Simulation summary

Crystal & Space group & System & Functional & Remark & Result & expt. \\
\hline
ordered Sr$_{0.75}$Ca$_{0.25}$FeO$_{3}$ & No. 123 & Zn$_{Fe}$ defect, 1 in every 8 substituted & r²SCAN & - & density of states within about 0.4 eV of the Fermi level 0.115 states/eV per atom; spin polarisation near the Fermi level 20.92 %; net spin moment of the cell 25.85 μB; largest spin moment on one atom 3.296 μB & - \\
Ti$_{6}$MoCu & No. 139 & v$_{Mo}^{0}$ defect, 32-atom supercell & DFT-LDA & - & density of states within about 0.4 eV of the Fermi level 1.368 states/eV per atom & - \\
FeRh$_{2}$Pt & No. 119 & - & SevenNet-0 (machine-learned potential) & - & elastic constant C44 91.15 GPa; Poisson's ratio (Hill average) 0.369; longitudinal speed of sound in a polycrystal 4.694 km/s; transverse speed of sound in a polycrystal 2.136 km/s; elastic Debye temperature 297.5 K & - \\
Zr$_{2}$NiZn$_{3}$ & No. 194 & Ta$_{Zr}$ defect, 1 in every 12 substituted & HSE & - & substitution energy 0.97 eV & - \\
SrAgCu$_{2}$Sb$_{2}$ & No. 164 & Hf$_{Sr}$ defect, 1 in every 4 substituted & GGA-PBEsol & - & substitution energy 1.70 eV & - \\
TiVMo$_{2}$O$_{6}$ & No. 146 & Hf$_{Ti}$ defect, 1 in every 4 substituted & GGA-PBEsol & doubtful: two programs disagree under PBEsol & substitution energy -0.01 eV & - \\
zincite (zinc oxide) & - & Rh$_{Zn}$ defect, 1 in every 18 substituted & DFT-LDA & doubtful: it includes the strain energy of another functional's geometry & substitution energy 4.91 eV & - \\
BaTa$_{6}$O$_{16}$ & No. 38 & Ru$_{Ta}$ defect (site 4 of 4), 16.7% Ru doping & BEEF-vdW & doubtful: the moment doesn't fit the electron count, so bands are partly filled on this k-mesh & net spin moment of the cell 1.399 μB; largest spin moment on one atom 0.875 μB & - \\
Nb5C2 & C2/c & - & r²SCAN & - & density of states within about 0.4 eV of the Fermi level 0.587 states/eV per atom & - \\
Pt$_{2}$Al$_{3}$ & No. 164 & - & rMS-RPBEl & doubtful: it includes the strain energy of another functional's geometry & formation energy -1.06 eV/atom & formation enthalpy -475 kJ/mol, or -0.9846 eV/atom (quoted from the de Boer and Pretorius compilations) \\
MgV$_{4}$O$_{10}$ & No. 38 & W$_{V}$ defect (9-fold site), 1 in every 12 substituted & MS0 & doubtful: it includes the strain energy of another functional's geometry & substitution energy 1.88 eV & - \\
rhenium triiodide & No. 11 & W$_{Re}$ defect (7-fold site), 1 in every 6 substituted & r²SCAN+rVV10 & - & net spin moment of the cell 1 μB; largest spin moment on one atom 0.459 μB & - \\
La2Pd6P & R-3m & (0001) surface, 17.0 Å film & optB88-vdW & - & density of states within about 0.2 eV of the Fermi level 0.499 states/eV per atom & - \\
B2 RhGa & Pm-3m & (110) surface, 6.4 Å film & WC & - & density of states within about 0.2 eV of the Fermi level 0.525 states/eV per atom & - \\
(100)-oriented LaScRhSi$_{2}$ surface & No. 119 & 8.3 Å thin film & DFT-LDA & - & work function 3.59 eV & - \\
(101)-oriented Ti$_{6}$CBi$_{2}$ surface & No. 139 & 4.8 Å thin film & SOGGA & doubtful: it includes the strain energy of another functional's geometry & surface energy 1.41 J/m2 & - \\